DFT results

As measured, unstrained Zr3Ge (tP32 (Ti3P), P42/n) has a band gap of 0 eV (a metal, no gap). When Zr3Ge [Pm-3m] (on the lattice of Ti3Ge) is calculated with DFT (LDA), the calculated E_gap is 0.00 eV. As measured, LiNbO3 (R3c) has a band gap of 4.19 eV (ultraviolet reflectivity). We ran TM on ilmenite-type lithium niobate and found that its calculated E_gap is 4.00 eV. When RuNiGe2 [P4/mmm] is calculated with hybrid DFT (HSE06), the calculated E_gap is 0.00 eV. When GaAlN2 [Pmmn] (-2% biaxial strain in the (100) plane) is calculated with GW (G0W0@HSE06), the calculated E_gap is 4.15 eV. When Ni2AuGa [Fm-3m] is calculated with DFT (r2SCAN), the calculated E_gap is 0.00 eV. We ran hybrid DFT (HSE06) on LiAu2SbS4 [I-4] (on the lattice of LiAg2SbS4) and found that its calculated E_gap is 0.91 eV. When GaAl2As3 [C2221] is calculated with rMGGAC, the calculated E_gap is 2.22 eV. When Sn3GeS6Se2 [P3m1] is calculated with mBEEF, the calculated E_gap is 0.61 eV. When Ba2MgSe2I2 [I4/mmm] is calculated with TASK, the calculated E_gap is 3.42 eV. Experimentally, ScVO4 (I41/amd) at ambient pressure has an optical gap of 3.49 eV (77 K, lowest band of the luminescence excitation spectrum). When zircon-type scandium vanadate [I41/amd] (at 6 GPa) is calculated with hybrid DFT (HSE06), the calculated E_gap is 4.30 eV. When Al4PAs2Sb [P-42m] (+2.4% uniaxial strain along [110]) is calculated with DSH, the calculated E_gap is 1.20 eV. When C2GeSi9 [P3m1] is calculated with DFT (r2SCAN), the calculated E_gap is 0.00 eV. We ran MS2 on Sn2Pb2CGe3 [Pmm2] and found that its calculated E_gap is 0.00 eV. When Rb3WO3F3 [R3] (+1.5% shear strain between [1-100] and [11-20]) is calculated with DFT-PBEsol, the calculated E_gap is 4.56 eV. We ran DFT (LDA) on NbRu2Al [Fm-3m] and found that its calculated E_gap is 0.00 eV. We ran evGW0@r2SCAN on SnSi7 [Pmm2] (on the lattice of GeSi7) and found that its calculated E_gap is 0.75 eV. When ScHfCu2 [I4/mmm] is calculated with DFT-PBEsol, the calculated E_gap is 0.00 eV. We ran DFT (r2SCAN) on RbNbTe2 [P-6m2] and found that its calculated E_gap is 0.59 eV. When NaAgS [P4/nmm] is calculated with hybrid DFT (HSE06), the calculated E_gap is 1.28 eV. When La4Lu3ScO12 [P-1] is calculated with DD-RSH-CAM, the calculated E_gap is 7.69 eV. We ran B3PW91 on ScWN3 [P21/m] (on the lattice of YWN3) and found that its calculated E_gap is 2.68 eV. As measured, GaAl2N3 (alloy, P63mc) has a band gap of 4.87 eV (film, optical transmittance and reflectance). When GaAl2N3 [I4/mmm] (at 10 GPa) is calculated with hybrid DFT (HSE06), the calculated E_gap is 4.35 eV. When Cs2NaLiZn2Se4 [C222] is calculated with LC-ωPBE, the calculated E_gap is 7.47 eV. We ran HSE12+SOC on Hf2TaNb3N6 [R32] and found that its calculated E_gap is 0.00 eV.